Computed values

According to mBEEF, Na2UO3 (space group C2/m) (remark: doubtful: the cell isn't fully relaxed) has a volume of 14.0 Å³/atom.
According to Stillinger-Weber (force field), 6H-ZnS (space group P63mc) (-1% biaxial strain in the (10-10) plane) has a volume of 19.6 Å³/atom. When unstrained ZnS (4-layer polytype, P63mc) is measured, the volume is 19.81 Å³/atom (diffraction).
According to PBEsol, In2GaAs3 (space group Immm) has a volume of 21.3 Å³/atom.
According to HSE06, YZrTiNi9 (space group R3m) (ε_biax = +1% in the (0001) plane) has a density of states within about 0.4 eV of the Fermi level of 0.641 states/eV per atom, an energy relative to the unstrained cell of 2.489 meV/atom and a mean in-plane stress, positive in tension of 2.994 GPa.
According to HSE12s, Sc6IrCo5 (space group Cmmm) (uniaxial strain ε = +1.5% along [001]) has a density of states within about 0.4 eV of the Fermi level of 0.400 states/eV per atom, a spin polarisation near the Fermi level of -11.28 % and a largest spin moment on one atom of 1.598 μB.
At the PBEsol level, Ni2AgIn2 (space group P3m1) shows a lowest optical phonon at the zone centre (negative if imaginary) of 90.47 cm⁻¹.
At the HSE06 level, Rb2CaSn2Se4 (space group C2/m) shows a volume of 32.6 Å³/atom.
According to PET-MAD-S 1.6 (machine-learned potential), PtAu4Zn4 (space group I4/mmm) (remark: without LO-TO splitting) has a highest zone-center phonon of 167 cm-1.
At the r²SCAN+D3(BJ) level, NbW3S3Se5 (space group P3m1) shows a density of 7.918 g/cm³, a mean distance to the nearest neighbour of 2.495 Å, a lattice constant a of 3.283 Å, a lattice constant c of 25.51 Å and a mean distance from the Nb site to its 6 nearest neighbours of 2.562 Å.
According to rev-vdW-DF2, C2N2Te2 (space group P2_12_12_1) (at 4 GPa) (remark: doubtful: two programs disagree under rev-vdW-DF2) has a hole mass (harmonic mean over directions) of 1.984 m_e.
At the RPA@r²SCAN level, silver aluminium selenide (space group P-4m2) shows an energy relative to the I-42d order of 35.63 meV/atom.
According to EAM (force field), Co9AgCu2 (space group P-1) (P-1 ordering, 67% unlike pairs) has a shear modulus (Hill average) of 49.79 GPa, a Young's modulus (Hill average) of 134.8 GPa, a highest zone-centre vibration of the computed cell of 293.3 cm⁻¹, an energy relative to the C2/m order of 4.294 meV/atom, a Poisson's ratio (Hill average) of 0.354 and a longitudinal speed of sound in a polycrystal of 4.958 km/s.